When cubic lutetium nitride (No. 225) is calculated with DFT-HSE06, the computed least direct gap is 1.58 eV. Measurements on LuN (Fm-3m) find a smallest direct gap of 1.6 eV (optical interband edge). We ran DFT-r2SCAN on tetragonal Pd$_{5}$InAs (No. 123) and found that its formation energy is -0.5 eV per atom. When NdBi2O4Cl (P4/mmm) (temperature: 300) is calculated with r2SCAN+rVV10, the lattice thermal conductivity in its best direction at 300 K by the Boltzmann equation in r2SCAN is 10.09 W/(m K), the mean lattice thermal conductivity with one isotope of each element at 300 K by the Boltzmann equation in r2SCAN is 7.30 W/(m K), the share of the heat-carrying phonons' scattering that is by four-phonon collisions at 300 K by the Boltzmann equation in r2SCAN is 9 % and the free path beyond which half of the heat is carried at 300 K by the Boltzmann equation in r2SCAN is 29.5 nm. We ran DFT-HSE06 on orthorhombic CsTlHfO$_{3}$ (No. 63) and found that its computed least direct gap is 4.12 eV, its density is 6.92 g/cm³ and its energy above competing phases is 12 meV/atom. We ran r2SCAN+rVV10 on tetragonal BaMgSiS$_{4}$ (No. 82) and found that its volume is 25 Å³ per atom. When groutite (manganese oxyhydroxide) is calculated with r2SCAN+U, the bulk modulus is 96 GPa. In experiments on it, the bulk modulus is 84 GPa (powder, energy-dispersive XRD in a multi-anvil press). We ran r2SCAN+rVV10 on orthorhombic HgTa$_{2}$Se$_{4}$ (No. 44) and found that its volume is 27 Å³ per atom. When cubic RbVCl$_{3}$ (No. 221) is calculated with r2SCAN+U, the bulk modulus is 37 GPa. We ran DFT-PBE on monoclinic HgTa$_{2}$O$_{6}$ (No. 14) and found that its net magnetic moment is 0.0 μB per atom. We ran DFT-HSE06 on monoclinic Na$_{3}$LaBr$_{6}$ (No. 14) and found that its computed least direct gap is 4.12 eV. When SrPdIn (Pnma) is calculated with DFT-r2SCAN, the net magnetic moment is 0.0 μB per atom. When Rb3AcF6 (P21/c) is calculated with PBE0, the band gap by PBE0 is 8.41 eV. We ran DFT-PBE on NaOCN (I-4) and found that its net magnetic moment is 0.0 μB per atom. When monoclinic Sr$_{4}$Ni$_{3}$O$_{9}$ (No. 5) is calculated with DFT-r2SCAN, the volume is 13 Å³ per atom. When monoclinic CuAl$_{2}$Se$_{3}$Br (No. 8) is calculated with r2SCAN+rVV10, the density is 4.29 g/cm³, the energy above competing phases is 25 meV/atom and the cohesive energy is 3.91 eV/atom. We ran DFT-r2SCAN on monoclinic LiSrScF$_{6}$ (No. 14) and found that its net magnetic moment is 0.0 μB per atom. We ran r2SCAN+rVV10 on monoclinic LiTl$_{2}$VBr$_{6}$ (No. 12) and found that its volume is 28 Å³ per atom. When K2Tl8Se5 (I422) is calculated with DFT-HSE06, the computed least direct gap is 0.51 eV. We ran DFT-HSE06 on rhombohedral Li$_{3}$Y$_{2}$AsP$_{2}$ (No. 160) and found that its computed least direct gap is 1.31 eV. When rhombohedral Li$_{2}$HfTeO$_{6}$ (No. 146) is calculated with DFT-HSE06, the computed band gap is 5.2 eV. In experiments on it, the band gap is 3.98 eV (powder). We ran DFT-r2SCAN on orthorhombic CrRh (No. 51) and found that its shear modulus is 92 GPa and its Young's modulus is 235 GPa. We ran r2SCAN+D4 on triclinic C$_{3}$S$_{2}$Cl$_{4}$ (No. 2) and found that its density is 2.05 g/cm³ and its energy above competing phases is 141 meV/atom. When triclinic MgNbF$_{6}$ (No. 2) is calculated with DFT-r2SCAN, the largest atomic moment is 0.49 μB, the magnetisation is 0.10 T and the lead of parallel spins over the best other order is 0.0 meV per magnetic atom. We ran DFT-HSE06 on tetragonal MgFeO$_{2}$ (No. 88) and found that its narrowing of the HSE06 gap on aligning the spins is 0.70 eV and its HSE06 gap with parallel spins is 2.30 eV.